Computed values

Within DFT (r2SCAN), tetragonal ReTa2 (I4/mmm) is found to have an elastic Debye temperature of 355.4 K.

rhombohedral AlBiCd2O6 (R3) (on the lattice of Cd2GaBiO6) was studied in hybrid DFT (HSE06), where its calculated band gap equals 1.66 eV.

Within DFT (PBEsol), tetragonal C4N4NiZn (P42/mcm) (at 3 GPa) is found to have a calculated smallest direct gap of 3.088 eV.

Within rSCAN, cubic BeHg3S4 (P-43m) (at 2 GPa) is found to have an electron effective mass of 0.12 m_e.

cubic CuPt7 (Fm-3m) (at 2.5 GPa) was studied in hybrid DFT (HSE06), where its density of states within about 0.2 eV of the Fermi level equals 0.693 states/eV per atom.

tetragonal CoGaSc2 (P4/mmm) was studied in MACE-MPA-0 (machine-learned potential), where its bulk modulus equals 88 GPa.

As measured, NbSn2 (Fddd) has a volume of 22.12 Å³/atom (diffraction). tetragonal NbSn2 (I4/mmm) was studied in PET-MAD-S 1.6 (machine-learned potential), where its volume equals 20.6 Å³/atom.

Within PBEsol+DMFT, LuMn6Se8 (Fm-3m) (-1% uniaxial strain along [111]) (remark: not the ground state) is found to have a largest lasting moment of a d shell in the paramagnet of 4.256 μB and a largest instantaneous moment of a d shell of 4.321 μB.

tetragonal Fe5Pt3 (I4/mmm) was studied in DFT (PBEsol), where its formation energy equals -0.11 eV/atom.

CaCuOSe (P4/nmm) was studied in DFT (PBEsol), where its formation energy equals -1.15 eV/atom.

Within SevenNet-0 (machine-learned potential), Pt4Zn3Al (I4/mmm) is found to have a lowest optical phonon at the zone centre (negative if imaginary) of 54.31 cm⁻¹.

Within DFT (PBEsol), tetragonal Al2AuCo2FeTi2 (P-4m2) (-1.5% biaxial strain in the (001) plane) is found to have a volume of 12.8 Å³/atom.

CeMg2Si2-type As2BaPd2 (at 3 GPa) was studied in RPA@r²SCAN, where its enthalpy relative to the I4/mmm structure equals -0.860 meV/atom.

Within PBEsol+D3, triclinic ordered Si0.5Ge0.5S2 (P1) (remark: doubtful: it includes the strain energy of another functional's geometry) is found to have an energy relative to the I-4 order of 3.399 meV/atom.

Within DFT (PBEsol), monoclinic AgAlGaNaO4 (C2) is found to have a formation energy of -1.92 eV/atom.

Within HSEsol, ε-FeSi (P213) (-3% biaxial strain in the (110) plane) is found to have an onset of strong absorption (10 per μm) of 1.437 eV, a reflectance at 589 nm of 45.27 %, a refractive index at 589 nm of 4.702, an extinction coefficient at 589 nm of 1.362, a refractive index at 193 nm of 3.008 and an extinction coefficient at 193 nm of 1.856.